ordered In₀.₂₅Ga₀.₂₅Al₀.₅N (space group Cm) / SevenNet-0 (machine-learned potential) / cell volume per atom 12.2 Å³ per atom
ordered In₀.₅Al₀.₅N (space group P3m1) / PET-OMAD-S (machine-learned potential) / shear modulus (VRH average) 70.97 GPa / Young's modulus E in the Hill approximation 185.4 GPa / C11 253.0 GPa / C12 115.0 GPa / C13 94.17 GPa / C33 325.1 GPa
ScB₅N₆ (space group Amm2) / DFT (LDA) / computed E_gap 0.96 eV
half-Heusler NiTiSi / DFT-PBE / directionally averaged hole effective mass (harmonic mean) 1.127 mₑ / shear modulus (VRH average) 93.32 GPa / Young's modulus E in the Hill approximation 233.8 GPa / C11 264.9 GPa / C12 103.7 GPa
Ga4P2AsSb (space group Amm2) / DFT-PBE / compression modulus 62 GPa
lutetium orthovanadate (space group P2₁), on the lattice of LuNbO4 / WC / computed E_gap 1.87 eV [experiment: unstrained LuVO4 (I41/amd): band gap 3.76 eV (optical absorption)]
beta-stannous fluoride, +2% uniaxial strain along [100] / HSE06@PBE / computed E_gap 4.22 eV
Ni₉FeMn₂ (space group Cmmm), -1% biaxial strain in the (001) plane / DFT-PBEsol / computed E_gap 0.00 eV